Computed values

## monoclinic ordered Ba0.5Sr0.5TiO3 (Cm, no. 8), calcium at the barium position, 1 in 4
GGA-PBEsol results
a: 5.519 angstrom
b-axis length: 5.519 angstrom
c-axis length: 7.948 angstrom
average bond length at the dopant site (12 nearest neighbors): 2.785 angstrom
relative change in volume per atom: -1.023 %

## (1 0 0)-oriented tetragonal Cs2I6Pd surface (I4/mmm, no. 139), 13.8 Å film
GGA-PBEsol results
CBM depth below vacuum: 5.3 eV

## (11-20)-oriented trigonal Al3As2P surface (P3m1, no. 156), 6.0 Å film
GGA-PBE results
ionization energy: 5.4 eV

## Ge3Si3N8 (Pm), Al substituting for Si (site 2 of 3), 1 in 6
DFT-LDA results
a: 7.813 angstrom
b-axis length: 2.992 angstrom
c-axis length: 7.879 angstrom
average bond length at the dopant site (4 nearest neighbors): 1.819 angstrom
relative change in volume per atom: 1.667 %

## triclinic AlGa2GeLi2 (P1, no. 1), cadmium at the gallium position (site 3 of 4), 1 in 8
GGA-PBE results
remark: doubtful: it includes the strain energy of another functional's geometry
substitution energy: 0.6 eV

## spinel LiO4Ti2 (Fd-3m, no. 227)
GFN1-xTB (tight binding) results
atomic volume: 8 Å^3/atom
lab value: volume 10.55 Å³/atom (diffraction)

## rhombohedral ordered Cd0.5Zn0.5Sn0.5Ge0.5O3 (R3, no. 146)
MACE-MPA-0 (machine-learned potential) results
atomic volume: 12 Å^3/atom

## MgZnSe2, (11-20) film, about 8 Å thick ({110} on the underlying cubic axes)
PW91 results
CBM depth below vacuum: 3.7 eV

## (11-20)-oriented δ-tungsten mononitride surface (P-6m2, no. 187), 4.3 Å film
GGA-PBE results
electronic density of states near the Fermi level (within about 0.2 eV): 0.670 states/eV per atom

## monoclinic MoS6W2 (Cm, no. 8), isolated sheet, 2 layers
HSE06@PBE results
remark: doubtful
ionization energy: 5.6 eV

## (1 1 0)-oriented 3C-silicon carbide surface, 10.8 Å film, hydrogen-capped
revPBE results
CBM depth below vacuum: 3.2 eV

## (1 1 0)-oriented cubic ordered Mg0.5Cd0.5Ag surface (Fm-3m, no. 225), 9.3 Å film
r²SCAN results
remark: doubtful: it includes the strain energy of another functional's geometry
γ_surf: 0.9 J m-2

## rhombohedral GeSb2Se2Te2 (R3m, no. 160), isolated sheet, 1 layer
r²SCAN results
remark: doubtful
ionization energy: 5.3 eV

## orthorhombic HfO6PbSrTi (Pmm2, no. 25)
r²SCANh results
computed widest gap in the density of states around EF: 3.585 eV
computed occupied-unoccupied gap: 3.585 eV

## (0001)-oriented hexagonal Ag3Zn surface (P6_3/mmc, no. 194), 11.6 Å film
r²SCAN results
mean nearest-neighbour (NN) spacing: 2.834 angstrom
film thickness (nucleus to nucleus): 9.440 angstrom
separation of the closest pair of atoms: 2.820 angstrom

## TaW3Si8 (Pmmm)
r²SCAN results
electronic density of states near the Fermi level (within about 0.4 eV): 0.195 states/eV per atom

## monoclinic GeO7Sc2Si (Cm, no. 8), nitrogen at the oxygen position (site 3 of 5), 4.76% N
GGA-PBEsol results
computed widest gap in the density of states around EF: 2.781 eV
computed occupied-unoccupied gap: 0.547 eV

## AlTaO4 (Pbcn), (010) surface, 5.6 Å film
HSE06@PBE results
computed Eg: 6.3 eV

## Al5P4As (Cm), neutral P vacancy (site 1 of 2), 30-atom cell
PBE+D3 results
total spin moment per cell: 1 μB
maximum local spin moment: 0.182 μB

## (1 1 0)-oriented orthorhombic MoReS2Te2 surface (Imm2, no. 44), 15.0 Å film
GGA-PBE results
electronic density of states near the Fermi level (within about 0.2 eV): 0.308 states/eV per atom

## monoclinic CHf3N2 (C2/m, no. 12), neutral carbon vacancy defect, 30-atom cell, from the pure elements
SevenNet-l3i5 (machine-learned potential) results
energy of formation: 1.8 eV

## Hf3Ta3BC5 (Cm), Ti substituting for Ta (next to 1 B and 5 C), 16.7% Ti
GGA-PBEsol results
electronic density of states near the Fermi level (within about 0.4 eV): 0.254 states/eV per atom

## TiSiC2 (P3m1), Sb substituting for Si (site 1 of 2), 1 in 8
r²SCAN results
computed widest gap in the density of states around EF: 1.122 eV
computed occupied-unoccupied gap: 0.000 eV

## tetragonal lanthanum tantalate (I-4m2, no. 119)
GGA-PBEsol results
formation energy: -3.2 eV atom⁻¹